First-principles data

CsCuO (I4/mmm) by DFT (PBEsol) -> theoretical E_gap 0.93 eV
ScPdCu (Cmcm), (100)-oriented surface, 8.5 Å thick by TASK -> theoretical E_gap 0.00 eV
full-Heusler ZrNi2Sn, (110)-oriented surface, 11.0 Å thick by DFT (r2SCAN) -> theoretical E_gap 0.00 eV; vs measured: bulk ZrNi2Sn (Heusler, Fm-3m): band gap 0 eV (a metal, no gap)
Pt3O4 (Pm-3n), (111)-oriented surface, 4.8 Å thick by hybrid DFT (HSE06) (remark: doubtful) -> theoretical E_gap 0.29 eV
Pt4S6TeSe (Cm) by HSE06+D3(BJ) -> theoretical E_gap 0.55 eV
Pb2TeSe (Pmmm) by hybrid DFT (HSE06) -> theoretical E_gap 0.75 eV; vs measured: PbSe0.5Te0.5 (alloy, Fm-3m): band gap 0.3 eV (300 K, optical gap)
MgSc6Cu5 (Cmmm), (010) surface, 6.9 Å film by BEEF-vdW -> theoretical E_gap 0.00 eV
ullmannite-type IrSbSe (P213), (001) surface, 6.2 Å film by GW (G0W0@r2SCAN) -> theoretical E_gap 0.97 eV
ScTiCu4In2 (P4/mmm) by vdW-DF-C09 -> theoretical E_gap 0.00 eV
Nb5Fe (Cmmm), (100)-oriented surface, 4.5 Å thick by PBEsol+DMFT -> theoretical E_gap 0.00 eV
NiSn3 (P63/m), (10-10) surface, 12.2 Å film by HSE03 -> theoretical E_gap 0.00 eV
Pb8Cd2Te3SSe6 (Pm) by DFT (r2SCAN) -> theoretical E_gap 0.79 eV
marcasite FeS2 by hybrid DFT (HSE06) -> theoretical E_gap 2.18 eV
Li2AlGaSe4 (C2) by TASK -> theoretical E_gap 3.92 eV
IrZn2Ge (P63/mmc), (0001)-oriented surface, 16.4 Å thick by rev-vdW-DF2 -> theoretical E_gap 0.00 eV
BaCu2HfSe4 (I222), (001)-oriented surface, 12.7 Å thick by hybrid DFT (HSE06) -> theoretical E_gap 2.65 eV